Computed values

Formula, Space group, System, Functional, Mean atomic volume [Å³/atom], experiment
BaSnZr₂O₆, "Imm2, No. 44", -, r²SCAN, 14.8, -
Sb₂SSe₂, "C2/m, No. 12", -, rVV10, 27.1, -
BeAg₂TiS₄, "I4̄2m, No. 121", -, TPSSh, 20.4, -
lithium peroxide, "P4₂/mnm, No. 136", -, r²SCAN, 9.5, LiO (P63/mmc): volume = 8.47 Å³/atom (diffraction)
Ca₂PtAuP₂, "Amm2, No. 38", -, r²SCAN-L, 20.5, -
Ba₃SrPd₄Ag₂, "C2, No. 5", -, PBEsol, 25.1, -
ZrAuAl, "P6̄m2, No. 187", -, LDA, 17.7, -
HfZrGe₂, "Pm, No. 6", -, HSE06, 18.4, -
Cs₂AgTaSe₄, "Fddd, No. 70", -, optPBE-vdW, 36.4, -
LaRuSi₃, "Fmm2, No. 42", -, r²SCAN, 18.1, -
IrCuAl₂, "P6̄m2, No. 187", -, LDA, 13.4, -
IrPdO₄, "Cmmm, No. 65", -, MACE-MPA-0 (machine-learned potential), 11.3, -
In4GaP3Sb2, R3m, -0.8% biaxial strain in the (11-20) plane, HSE06, 27.9, -
Na₂TaBiO₆, "Fm3̄m, No. 225", -, MACE-MPA-0 (machine-learned potential), 13.8, -
InHgBi₂As₂, "Pm, No. 6", -, SOGGA, 25.7, -
InAl2PAs2, Imm2, -, r²SCAN, 23.7, -